Computed values

Pd2HfS6 (space group R-3m, rhombohedral), start: HSE06, carriers: electrons by G0W0@HSE06, with spin-orbit coupling where it matters, averaged at 300 K, over all directions => average electron effective mass (G0W0) 0.57 m₀
CaTaNbO6 (space group Pna21, orthorhombic) by r²SCAN => net spin moment 0.0 μB/atom
LiZn2InTe4 (space group I-42m) by HSE06 => atomic volume 31 Å³/atom
Ge2SiO6 (space group P42/mnm, tetragonal), temperature: 300 by r²SCAN => maximum directional lattice thermal conductivity at 300 K from the Boltzmann transport equation with r2SCAN 42.39 W/(m·K), r2SCAN-BTE orientationally averaged lattice thermal conductivity at 300 K in the isotopically pure limit 38.09 W/(m·K), 4ph scattering rate Γ_4ph normalised by the total rate for heat-carrying modes at 300 K (BTE with r2SCAN force constants) 2.0 %, mean free path above which phonons carry half of the heat at 300 K (Boltzmann transport, r²SCAN) 88.8 nm, κ_lat along the a axis at 300 K from the phonon Boltzmann equation in r2SCAN 33.33 W/(m·K), component of the lattice thermal conductivity tensor along b at 300 K (DFT-r2SCAN, BTE) 33.33 W/(m·K)
LiCu2AlS4 (space group I-4, tetragonal) by r²SCAN, for the best-conducting or the mean polarisation => energy ħω_pl of the lowest plasma resonance (highest-conductivity or mean polarisation) 1.89 eV
PbBi(OH)Te2·2H2O (space group Cm) by HSE06 with spin-orbit coupling => uniaxial spin fraction at the CB edge (HSE06) 62 %, CB-edge spin splitting Δc from HSE06 22 meV, HSE06+SOC band gap 0.81 eV, HSE06 spin splitting at the valence band maximum 56 meV, coefficient of the k-linear term in the conduction-band-edge spin splitting calculated with HSE06 0.77 eV Å, HSE06 overall share of conduction-band-edge spins along a single axis 61 %
Te3Se(112) surface (space group C2/m, monoclinic) by r²SCAN+rVV10 (remark: perhaps lowered by a distortion) => surface energy γ 0.3 J/m^2
LaRhC2 (space group P41, tetragonal) by r²SCAN+rVV10 => shear modulus G 59 GPa, Young's modulus 157 GPa
Li2MgNiO4 (space group P2/c) by r²SCAN => crystal density 3.98 g/cc, E_hull (compound itself excluded from the hull) 15 meV per atom, cohesive energy per atom 4.59 eV per atom
ZrSn2O6 (space group Cmmm, orthorhombic), temperature: 300 by Boltzmann equation in r²SCAN => directionally averaged lattice thermal conductivity κL at 300 K from the r2SCAN phonon BTE 24.80 W/(m·K), r2SCAN phonon thermal conductivity κph in the direction of poorest heat conduction at 300 K 19.8 W/(m·K), κL,max/κL,min at 300 K (r2SCAN, BTE) 1.68, average phonon broadening relative to mode frequency at 300 K from the BTE with the r2SCAN functional 1.11 %, off-diagonal share of the lattice thermal conductivity at 300 K from r2SCAN Boltzmann transport 3.00 %
ScTi2N3 (space group I4/mmm) by r²SCAN => shear modulus G 190 GPa, Young's modulus 459 GPa
GeTe2 (space group I-42d, tetragonal) by HSE06 => computed energy gap 1.1 eV [experimental value: GeTe2 (phase not stated): optical gap = 0.7 eV (film, crystallised by annealing at 200 C, 100 nm thick, Tauc plot)]
CuAu-ordered CuAlSe2 (space group P-4m2, tetragonal) by r²SCAN => atomic volume 22 Å³/atom [experimental value: CuAlSe2 (I-42d): volume = 21.54 Å³/atom (diffraction)]
PbAl2Te4 (space group Cccm) by r²SCAN+rVV10 => net spin moment 0.0 μB/atom
CuBe2GaTe4 (space group I-42m) by r²SCAN => atomic volume 25 Å³/atom
MgAs2Te4 (space group R-3m, rhombohedral) by vdW-DF-cx => ΔHf -0.2 eV per atom